Simulation summary

## Ta2Ti3Mn (R-3m, rhombohedral)
HSE results
ΔE_f: 0.2 eV/atom

## Ag2HgSnTe4 (I-42m)
PET-OMAD-S (machine-learned potential) results
ΔE_f: -0.1 eV/atom

## MnAg2 (P4/nmm, tetragonal)
HSE results
remark: not the ground state; doubtful
cell volume per atom: 18 Å^3/atom

## Ti2AlC (R3m, rhombohedral)
MS2 results
cell volume per atom: 14 Å^3/atom

## Ga3BP4 (P-4m2, tetragonal)
MS2 results
calculated lowest direct bandgap: 1.134 eV

## Hf2GeN4 (I-42d), -1.2% uniaxial strain along [001]
BEEF-vdW results
cell volume per atom: 13 Å^3/atom

## Rb3InI4 (Cmmm, orthorhombic)
TASK results
remark: doubtful
m_h* (harmonic average over directions): 5.105 mₑ

## 1T-HfSe2, -1.5% axial strain in the [11-20] direction
CAM-B3LYP results
calculated lowest direct bandgap: 4.648 eV
lab value: unstrained HfSe2 (1T, P-3m1): smallest direct gap 2.02 eV (reflectivity)

## SnTi2Se6 (R-3, rhombohedral)
r2SCAN+D3(BJ) results
lowest q = 0 optical phonon frequency ν_opt (minus sign if imaginary): 48.51 cm-1

## Rb2TiF4Cl2 (C2/m, monoclinic)
r2SCAN+D3(BJ) results
remark: doubtful: it includes the strain energy of another functional's geometry
ΔE_f: -3.1 eV/atom

## Sr4N2HBr (R-3m, rhombohedral)
GGA-PBEsol results
cell volume per atom: 21 Å^3/atom

## ZrSe2 (C2/m, monoclinic)
r²SCAN results
average distance from the Se site to its 3 nearest neighbors: 2.687 Å

## Ge5C3 (P-4m2)
HSE results
remark: doubtful: it includes the strain energy of another functional's geometry
ΔE_f: 1.2 eV/atom

## LaAgAl6 (P4/mmm, tetragonal)
AM05 results
remark: doubtful: it includes the strain energy of another functional's geometry
ΔE_f: -0.2 eV/atom

## Mg6SSe5 (C2/m, monoclinic)
r2SCAN+D4 results
average ε_∞: 5.614
direction-averaged n(0): 2.369

## skippenite (Bi2Se2Te), [1-100], [11-20] shear strain component = +1.2%
LDA results
calculated lowest direct bandgap: 0.590 eV
lab value: unstrained Bi2Se2Te (alloy, R-3m): band gap 0.25 eV (ARPES at 10-80 K)

## Ru2HfGe2 (I4/mmm)
GGA-PBEsol results
remark: without LO-TO splitting
highest phonon wavenumber at q = 0 (without LO–TO splitting): 326 cm-1

## Sc2TiS4 (Cmmm, orthorhombic)
rVV10 results
ΔE_f: -1.9 eV/atom

## MgTi2B6 (P6/mmm, hexagonal)
GGA-PBEsol results
cell volume per atom: 9 Å^3/atom

## MgTlO6Br (P312)
HSE results
cell volume per atom: 11 Å^3/atom

## B1 LiBr
PET-OMAD-S (machine-learned potential) results
modulus of rigidity (Hill average): 19.05 GPa
Hill Young's modulus E_H: 47.11 GPa
elastic modulus C11: 53.88 GPa
elastic modulus C12: 17.79 GPa
elastic modulus C44: 19.74 GPa
highest zone-center phonon frequency of the computed cell: 211.0 cm-1
lab value: shear modulus 14.7 GPa (rock salt, 300 K, Hill average of single-crystal elastic constants, ultrasonic pulse), Young's modulus 37.67 GPa (NaCl structure, polycrystal, 298 K, Voigt-Reuss-Hill average of single-crystal constants, from single-crystal elastic constants), C11 39.4 GPa (single crystal, 298 K), C12 18.8 GPa (rock salt, single crystal), C44 19.3 GPa (NaCl structure, single crystal, 298 K, adiabatic, ultrasonic)

## Cd4Zn2Se5Te (P3m1), at 1.5 GPa
HSE results
calculated electronic band gap: 0.8 eV

## ScGaN2 (Cmmm)
GGA-PBEsol results
compression modulus: 211 GPa

## YScSb (P4/nmm)
SevenNet-l3i5 (machine-learned potential) results
cell volume per atom: 26 Å^3/atom

## Cs2Na3LiSbAs (Pm)
HSE results
average distance from the Sb site to its 6 nearest neighbors: 3.097 Å

## HfAg (Pmma)
r²SCAN results
remark: doubtful
direction-averaged ω_p: 4.830 eV
(ρλ)_avg over directions: 10.24 10⁻¹⁶ Ω m²

## CuSiPS (R3m, rhombohedral)
HSE results
calculated electronic band gap: 1.0 eV

## RhAg3Zn4 (P4/mmm)
HSE results
remark: doubtful: it includes the strain energy of another functional's geometry
ΔE_f: -0.2 eV/atom

## ZnHg4SSeTe3 (Cm, monoclinic)
Stillinger-Weber (force field) results
remark: without LO-TO splitting
highest phonon wavenumber at q = 0 (without LO–TO splitting): 395 cm-1

## argutite (GeO2), -1% axial strain in the [001] direction
AM05 results
cell volume per atom: 9 Å^3/atom
lab value: unstrained GeO2 (P42/mnm): volume 9.20 Å³/atom (diffraction)

## LiLu2O3H (Immm, orthorhombic)
GGA-PBEsol results
ε_s: 31

## Al3P2As (Imm2, orthorhombic), (001) in-plane biaxial strain of -1.6%
DD-r2SCANH results
calculated electronic band gap: 2.2 eV